Computed values

[DFT-r2SCAN] As1 Ga5 P4 (R3m), (11-20) surface, 3.9 Å thick film: E_vac − E_CBM = 3.65 eV
[rSCAN] zirconium(IV) selenide (ZrSe2) (Pca21), (100) surface, 10.0 Å thick film: E_vac − E_CBM = 3.24 eV; vs lab value: ZrSe2 (P-3m1): electron affinity = 5.02 eV ((001) face, photoemission threshold minus known band gap)
[DFT-PBE] Ga1 N2 Sc1 (P3m1), (11-20) surface, 5.0 Å thick film: E_vac − E_CBM = 2.54 eV
[DFT-PBE] Pb2 S1 Se1 (R-3m), (11-20) surface, 4.2 Å thick film: E_vac − E_CBM = 2.97 eV
[DFT-PBE] Pt1 S1 Te1, ultrathin sheet (remark: doubtful): E_vac − E_CBM = 3.90 eV
[DFT (LDA)] MgZnSe2 (P63mc), (10-10) surface, 3.6 Å film: E_vac − E_CBM = 3.91 eV
[DFT-r2SCAN] ZnSnN2 (P3m1), (11-20) surface, 5.1 Å film: E_vac − E_CBM = 5.12 eV
[DFT-HSE06] Sb6SSe4Te4, sheet (remark: doubtful): E_vac − E_CBM = 4.42 eV
[DFT (LDA)] Sb2 Sn1 Te4 (R-3m), ultrathin sheet, 2L: E_vac − E_CBM = 4.53 eV
[PBE+D3+SOC] Ga2 Se1 Te1 (P3m1), ultrathin sheet, 2L: E_vac − E_CBM = 3.90 eV
[HSE06@PBE] yttrium monoaluminate (YAlO3) (R-3c), (11-20) surface, 5.3 Å thick film: E_vac − E_CBM = 2.00 eV
[DFT-PBEsol] Sb4S3SeTe2, sheet (remark: doubtful): E_vac − E_CBM = 4.59 eV
[HSE06@PBE] Sb2OS2 (C2/m), sheet, 1 layer: E_vac − E_CBM = 3.11 eV
[DFT (LDA)] AlBN2 (P3m1), (11-20) surface, 5.7 Å film: E_vac − E_CBM = 3.11 eV
[DFT-PBEsol] Sn2SiGe3 (Imm2), (100) surface, 4.2 Å film, hydrogen-capped: E_vac − E_CBM = 3.68 eV
[DFT-PBE] Ge1 Sn1 (R-3m), (11-20) surface, 6.4 Å thick hydrogen-passivated film: E_vac − E_CBM = 3.51 eV